First-principles data

crystal, symmetry, case, functional, CBM depth below vacuum [eV], observed
ZnGeCl6, -, "neutral germanium-on-zinc antisite defect (GeZn) in a sheet, 32-atom cell", HSE03, 4.9, -
trigonal lithium niobate, -, "(11-20) face, 10.3 Å film", PBEsol, 3.9, LiNbO3 (R3c): electron affinity = 1.5 eV
CdCl2 (cadmium chloride), Pnnm, "(001) face, 3.9 Å film", r²SCAN, 4.2, -
rocksalt rubidium chloride, -, "(001) face, 10.0 Å film", PBE, 1.3, "RbCl (Fm-3m): electron affinity = 0.5 eV (film, photoelectric yield with synchrotron radiation)"
Mg3ZnO4, P3m1, "(11-20) surface, 4.8 Å film", LDA, 3.3, -
InGa2AlP4, Cm, "(010) face, 7.9 Å film", PBE+D3(BJ), 4.1, -
AgCu3O2, Cmce, "(110) face, 8.7 Å film", LDA, 5.6, -
wurtzite HgTe, P63mc, "(10-10) surface, 4.0 Å film", PBEsol+D3, 3.5, HgTe (F-43m): electron affinity = 5.5 eV
Bi2Sb4Te9, -, sheet, PBEsol, 4.4, -
Bi2Te2Se, R-3m, "two-dimensional structure, 1 layer", PBE0@PBE, 4.0, -
diamond (carbon), -, "(111) face, 10.3 Å film, hydrogen-capped", HSE03, 0.7, -
Cd2SeTe, R3m, "(11-20) surface, 11.1 Å film", MS2, 4.1, -
Si (silicon), -, "(111) face, 12.6 Å film, hydrogen-capped", HSE06, 3.6, -
HfSnS4, Imma, "(110) surface, 10.4 Å film", HSE06@PBE, 5.0, -
Al5P3As2, Imm2, "(100) surface, 7.9 Å film", HSE06@PBE, 4.0, -
HfTiS4, P2/m, "two-dimensional structure, 2 layers", LDA, 6.0, -